Calculated properties

Calculations on cuprite-type gold(I) oxide with r2SCAN yield an incompressibility of 114 GPa.

With PBE, we obtain for Y2ScGaN4 (space group R3m) (remark: doubtful: it includes the strain energy of another functional's geometry) a heat of formation of -1.49 eV/atom.

Calculations on InLuO3 (space group R32) with MACE-MPA-0+D3(BJ) (machine-learned potential) yield a mean atomic volume of 13.3 Å³ per atom.

With SevenNet-l3i5 (machine-learned potential), we obtain for Au2BiScO4 (gold bismuth scandium oxide) (space group P-3m1) a mean atomic volume of 16.4 Å³ per atom.

Calculations on Rb2NaBiF6 (space group P4/mmm) with PBEsol yield a crystallographic density D_x of 4.471 g/cm³, a mean NN distance of 2.357 Å, a lattice parameter a of 4.522 Å, a unit-cell parameter c of 9.389 Å and an avg. NN distance at the Rb site (17 neighbors) of 3.374 Å.

Calculations on cubic perovskite lead hafnate with r2SCAN (remark: doubtful) yield a crystallographic density D_x of 10.31 g/cm³, a mean NN distance of 2.230 Å and an avg. NN distance at the Hf site (6 neighbors) of 2.059 Å.

With PBEsol, we obtain for stannite Cu2ZnGeS4 (space group I-42m) (at 4 GPa) a conduction-band effective mass of 0.14 m_e.

Calculations on zincblende zinc sulfide (space group F-43m) (+2% biaxial (001) strain at constant perpendicular cell length) with PBEsol yield a minimum optical phonon frequency ω_min at the Γ point (imaginary modes negative) of 259.8 cm-1, an average electronic part of the relative permittivity of 6.094 and an isotropically averaged refractive index n(λ → ∞) of 2.469. When unstrained ZnS (sphalerite, F-43m) is measured, the refractive index is 2.37 (at 589 nm, mineral). When unstrained ZnS (zincblende, F-43m) is measured, the electronic permittivity is 5.07.

Calculations on TiTa5Ru6 intermetallic (space group P2/m) with RPBE yield a density of states within about 0.4 eV of the Fermi energy of 0.612 states/eV per atom.

With r2SCAN+rVV10, we obtain for In2S3 (indium sulfide) (space group R-3m) a minimum optical phonon frequency ω_min at the Γ point (imaginary modes negative) of -83.27 cm-1.

With MACE-MPA-0 (machine-learned potential), we obtain for SnSi3C4 (space group P-43m) (+0.8% uniaxial strain along [111]) a mean atomic volume of 11.8 Å³ per atom.

With PBE+D3(BJ), we obtain for InGa3O6 (space group R3) (+1.2% uniaxial strain along [0001]) a mean atomic volume of 10.8 Å³ per atom.

Calculations on a sheet of In8Te4Se3S (+3% biaxial strain in its plane) with PBE0@PBE yield a calculated energy band gap of 2.29 eV.

With PBE+D3(BJ), we obtain for MoReS2Te2 (space group P3m1) (+1% isotropic strain within the (0001) plane) a strain along the (0001) plane normal of -0.789 %.

With PBE, we obtain for AgGeLiS3 (space group P21) (+1% isotropic strain within the (001) plane) a mean atomic volume of 22.1 Å³ per atom.

With PET-OMat-S (machine-learned potential), we obtain for Ge3N4 (germanium nitride) (space group I-43d) a mean atomic volume of 11.6 Å³ per atom.

Calculations on Hf2ZrNbO8 (hafnium zirconium niobium oxide) (space group Pmm2) (uniaxial strain ε = -0.75% along [100]) with PBE yield a distance from Nb to its farthest first-shell neighbor of 2.049 Å and a strain averaged over the two transverse directions of 0.261 %.

With PET-OMAD-S (machine-learned potential), we obtain for Ta3MoS6 (tantalum molybdenum sulfide) (space group R3) an incompressibility of 146 GPa.

With PBE, we obtain for antifluorite magnesium stannide (space group Fm-3m) (at 2 GPa) (remark: without LO-TO splitting) a highest phonon wavenumber at q = 0 (without LO–TO splitting) of 262 cm-1. In the lab, Mg2Sn (antifluorite, Fm-3m) at ambient pressure shows a highest zone-centre phonon of 221 cm⁻¹ (ceramic, 300 K, Raman spectroscopy).

With PBEsol, we obtain for CsCl-type ruthenium monosilicide (+2% biaxial (001) strain at constant perpendicular cell length) a density of states within about 0.2 eV of the Fermi energy of 0.130 states/eV per atom, a strain-induced change in total energy of 18.74 meV/atom and an average of the two in-plane principal stresses (tension taken as positive) of 12.12 GPa.

Calculations on Y2Ni12P7 (yttrium nickel phosphide) (space group P-6) with PBE yield a magnetic moment of 0.00 μB/atom.

Calculations on HfSn3O8 (hafnium tin oxide) (space group C222) with r2SCAN yield a static relative permittivity of 9.5.

Calculations on HfN8Si5 (space group R-3m) with PBEsol yield a conduction-band effective mass of 0.45 m_e.

With rev-vdW-DF2, we obtain for AsRu2Si (space group Fm-3m) a heat of formation of -0.13 eV/atom.

With PBEsol, we obtain for CuCrS2 (copper chromium disulfide) (space group P-3m1) a largest local magnetic moment (spin contribution) of 2.695 μB. In the lab, CuCrS2 (R3m) shows an ordered moment of 2.37 μB (for Cr, by neutron diffraction).

With PBE, we obtain for BiMg2SbYb (space group P3m1) (uniaxial strain ε = -1.5% along [0001]) a conduction-band effective mass of 0.25 m_e.

With PET-OMat-S (machine-learned potential), we obtain for TaW3 intermetallic (space group Ama2) (remark: without LO-TO splitting) a highest phonon wavenumber at q = 0 (without LO–TO splitting) of 246 cm-1.

Calculations on BaPbZr2O6 (space group Pmm2) with SevenNet-l3i5 (machine-learned potential) yield an incompressibility of 125 GPa.

With RPBE, we obtain for Fe5Co4Ni intermetallic (space group P4/mmm) (remark: doubtful: it includes the strain energy of another functional's geometry) a heat of formation of -0.02 eV/atom.

Calculations on w-boron arsenide (-2% isotropic strain within the (0001) plane) with PBE yield a mean atomic volume of 13.4 Å³ per atom. Experiment gives unstrained BAs (F-43m) a volume of 13.63 Å³/atom (diffraction).

With GW (G₀W₀@PBE), we obtain for CsNaF2 (space group R-3m) (+1.5% biaxial strain in the (0001) plane) a calculated minimum direct energy gap of 8.527 eV.

Calculations on BaPbTi2O6 (barium lead titanium oxide) (space group I4mm) (-1% isotropic strain within the (110) plane) with SevenNet-0 (machine-learned potential) yield a mean atomic volume of 14.3 Å³ per atom.